DFT results

## Fe2TiSi in Fm-3m
PBEsol results
calculated band gap: 0.3 eV
experiment: Fe2TiSi (full Heusler L2_1, Fm-3m): band gap 0.4 eV (film, 300 K, optical absorption)

## ordered RbAl0.5Ga0.5S2 in C2, periodic 1/1 multilayer
r2SCAN results
calculated band gap: 3.6 eV